DFT results

crystal & symmetry & case & functional & remark & result & experimental value \\
\hline
(001)-oriented WMo2 surface & #139 & 4.7 Å thick & GGA-PBEsol & - & density of electronic states g(E) within roughly 0.2 eV on either side of the Fermi level 2.039 states/eV per atom & - \\
(11-20)-oriented ZnSnPAs surface & #160 & 6.2 Å thick & GGA-PBE & - & mean nearest-neighbour distance 2.465 Å; film thickness t from the outermost nuclear positions 4.713 Å; minimum distance between any two atoms 2.395 Å & - \\
SrPb3 & Pm-3m & - & GGA-PBEsol & - & volume 30 Å3/atom & SrPb3 (P4/mmm): volume 30.84 Å³/atom (diffraction) \\
(010)-oriented Al2InGa3Sb6 surface & #8 & 6.6 Å thick & r2SCAN meta-GGA & - & surface energy σ 0.6 J/m2 & - \\
Al2CoNi & P4/mmm & - & GGA-PBE & - & density of electronic states g(E) within roughly 0.4 eV on either side of the Fermi level 0.551 states/eV per atom & - \\
(11-20)-oriented BaCeO2F2 surface & #160 & 4.1 Å thick & SevenNet-l3i5 (machine-learned potential) & - & surface energy σ 0.4 J/m2 & - \\
(001)-oriented Mn2Fe3 surface & #12 & 4.4 Å thick & GGA-PBEsol & - & WF 4.0 eV & - \\
LaScAl2O6 & Imm2 & neutral La vacancy, 40-atom cell, from the pure elements & GGA-PBE & - & formation energy 12.2 eV & - \\
K4HgP2 & R-3m & neutral Hg vacancy, 28-atom cell & GGA-PBE & doubtful & largest single-site spin moment (m_max) 0.590 μ_B & - \\
ordered In0.2Ga0.8Sb & #8 & neutral missing Ga atom (v(Ga)) (site 1 of 4), cell size N_atoms = 30 & GGA-PBE & doubtful: the moment doesn't fit the electron count, so bands are partly filled on this k-mesh & total spin magnetic moment of the cell 0.722 μ_B; largest single-site spin moment (m_max) 0.066 μ_B & - \\
Y2CoAgSb2 & #160 & - & GGA-PBEsol & - & volume 22 Å3/atom & - \\
ordered SnS1.5Se0.5 & #8 & - & PBE+D3(BJ) & - & lattice parameter a 24.35 Å; lattice parameter b 3.711 Å; unit-cell edge length c 6.417 Å; density ρ 4.891 g/cm³; mean nearest-neighbour distance 2.607 Å; cell angle beta (conventional cell) 105.0 degrees & - \\
SnGe2N4 & #11 & - & GGA-PBE & doubtful: it includes the strain energy of another functional's geometry & ΔHf 0.1 eV atom⁻¹ & - \\
SnBiSbTe4 & #160 & two-dimensional (2D) nanosheet, 1 monolayer & r²SCAN+rVV10 & - & calculated electronic band gap 0.9 eV & - \\
ordered InTe0.25Se0.25S0.5 & #8 & two-dimensional (2D) nanosheet, 1 monolayer & r²SCAN+D3(BJ) & doubtful & valence band maximum below the vacuum level 5.9 eV & - \\
SrPt2 & #227 & - & r2SCAN meta-GGA & - & density of electronic states g(E) within roughly 0.4 eV on either side of the Fermi level 0.529 states/eV per atom & - \\